DFT results

[PBEsol] ordered Ta0.5Nb0.5C [P-6m2, hexagonal], shear strain of +3% between the [11-20] and [1-100] directions: ⟨dNN⟩ = 2.246 Å, shortest C nearest-neighbour distance = 2.244 Å, longest C bond length in the first coordination shell = 2.269 Å
[PBEsol] SnTi3Se8, free-standing 2D crystal: WF = 5.28 eV
[PBE] Hf2ZrSiO8 [P-4m2], at 1.5 GPa: a-axis length = 3.485 Å, unit-cell parameter c = 10.64 Å, density ρ = 7.764 g/cm³, ⟨dNN⟩ = 1.985 Å, average distance from the Si site to its 4 nearest neighbors = 1.914 Å
[bond-order (force field)] cinnabar-type CdTe [P3121], -3% biaxial strain in the (10-10) plane: mean atomic volume = 29.6 Å3/atom [measured: unstrained CdTe (F-43m): volume 34.01 Å³/atom (diffraction)]
[PBE] Co7Mn [Cmm2, orthorhombic], +3% strain along [100], no Poisson relaxation: computed bandgap = 0.00 eV
[HSE06] AgK2Sb [Cmcm, orthorhombic]: computed Eg^dir = 2.001 eV
[PBEsol] Li2Pt7Pd7 [C2], +1.5% biaxial strain in the (001) plane: average DOS within approximately ±0.4 eV of the Fermi level = 1.044 states/eV per atom, total energy per atom referenced to zero strain = 7.024 meV per atom, half-trace of the in-plane stress tensor (compression negative) = 5.199 GPa
[r2SCAN] InV2SbO6 [P1, triclinic]: highest spin magnetic moment among all atomic sites = 2.510 Bohr magnetons
[PET-OMAD-S (machine-learned potential)] ordered Cs0.5K0.5Cl0.5I0.5 [R3m, rhombohedral]: mean atomic volume = 41.6 Å3/atom
[PBE0] ordered InSb0.5As0.5 [P-4m2, tetragonal], under 2 GPa pressure (remark: doubtful: the run may have ended in a false, metastable or unconverged electronic or spin state): computed bandgap = 0.00 eV [measured: InSb0.5As0.5 (alloy, zinc blende, F-43m): band gap 0.11 eV (film, 5 K, magneto-infrared transmission)]
[r2SCAN] ordered Rb0.5K0.5Au [Fm-3m, cubic]: lowest zone-center optical phonon frequency (negative if imaginary) = 33.97 cm-1
[PBEsol] NbPb2LaO6 [Amm2, orthorhombic] (remark: doubtful: it includes the strain energy of another functional's geometry): formation energy = -2.24 eV atom⁻¹